With DFT (r2SCAN), we obtain for BaAcNpO₆ in P3̄1c a cell volume per atom of 18.6 A^3/atom.
With r2SCAN+rVV10, we obtain for Tl₂Y₂UTe₆ in C2/m a cell volume per atom of 36.7 A^3/atom.
Calculations on C₈H₁₈N₁₂ in P1̄ with r2SCAN+rVV10 yield a cell volume per atom of 8.4 A^3/atom.
With r2SCAN+U, we obtain for Na₂CuSi₄O₁₀ in P1̄ a cell volume per atom of 12.6 A^3/atom. Measurements on it find a volume of 13.15 Å³/atom (diffraction).
Calculations on LiTlPbCl₆ in P3̄1c with r2SCAN+rVV10 yield a cell volume per atom of 26.0 A^3/atom.
With DFT (r2SCAN), we obtain for ScPt9Sn2 in P4/mmm a cell volume per atom of 16.1 A^3/atom.
With r2SCAN+rVV10, we obtain for CaY₄Bi₅ in Immm a cell volume per atom of 31.6 A^3/atom.
With DFT (r2SCAN), we obtain for RbBeAmF6 in P21/m a cell volume per atom of 14.8 A^3/atom.